Compound; Space group; System; experiment; Theory; Volume [Å³ per atom]
triclinic CuIn3Se5; P1; -; -; r²SCAN+rVV10; 26.7
orthorhombic Ag5Ba6; Immm; -; -; revTPSS; 35.7
monoclinic AcO4V; P21/c; -; -; r²SCAN+U; 14.9
monoclinic Se4TaTi; P2/m; -; -; r²SCAN+rVV10; 22.2
La5AuTe4; I4/m; -; -; r²SCAN+rVV10; 33.0
AgCuInAlTe4; I-4; -; -; HSE06+D3; 29.1
hexagonal GeHf2; P-62m; -; -; DFT-r2SCAN; 19.4
Bi2O7Os2 pyrochlore; -; spin polarisation off; -; DFT-r2SCAN; 12.6
Zr2Ga2AlC4; P63/mmc; -; -; DFT-r2SCAN; 12.2
Sc2SbS; R-3m; -; -; r²SCAN+rVV10; 21.1
wurtz-stannite Ag2CdGeS4; -; -; -; DFT-r2SCAN; 23.0
orthorhombic MnPaSi; Pnma; -; -; DFT-r2SCAN; 18.0
tetragonal MoPd7; I4/mmm; -; -; DFT-r2SCAN; 14.9
tetragonal O7Pb3Ti2; I4/mmm; -; -; DFT-r2SCAN; 13.3
tetragonal CaHg2Te4Zn; I-4; -; -; r²SCAN+rVV10; 35.0
orthorhombic Ba2HgS3; Pnma; -; -; DFT-r2SCAN; 28.5
orthorhombic BaO9Ti4; Pmmn; -; -; DFT-r2SCAN; 12.4
orthorhombic N5TiY4; Immm; -; -; DFT-r2SCAN; 13.5
eta-OPd2Zr4; -; -; volume = 17.24 Å³/atom (diffraction); r²SCAN+rVV10; 17.3
orthorhombic B4Ti3; Immm; -; -; DFT-PBEsol; 9.5
hexagonal AgErPb; P-62m; -; -; DFT-r2SCAN; 24.0
monoclinic Bi5NaO18Ta4; Cm; -; -; r²SCAN+rVV10; 13.2
tetragonal AlLiTe2; I-42d; -; -; HSE06+D3; 28.0
rhombohedral F6PbZn; R-3; -; volume = 13.86 Å³/atom (diffraction); r²SCAN+rVV10; 13.2
hexagonal Al3IrTi2; P63/mmc; spin polarisation off; -; DFT-r2SCAN; 15.4
orthorhombic ordered BiSe0.5S2.5; Cmcm; -; -; r²SCAN+rVV10; 29.7
trigonal AsGd3S2; P-3m1; -; -; r²SCAN+rVV10; 22.8
monoclinic Ge5Te6; C2/m; -; -; DFT-r2SCAN; 31.0
hexagonal As7C8MnTi16; P-6m2; spin polarisation off; -; DFT-r2SCAN; 13.1
rhombohedral Ga2HgSe2; R-3m; -; -; optB86b-vdW; 27.1
monoclinic Ba2F10Mg3; C2/m; -; -; r²SCAN+rVV10; 13.0
triclinic ordered In2Se2.5S0.5; P1; -; -; DFT-r2SCAN; 29.6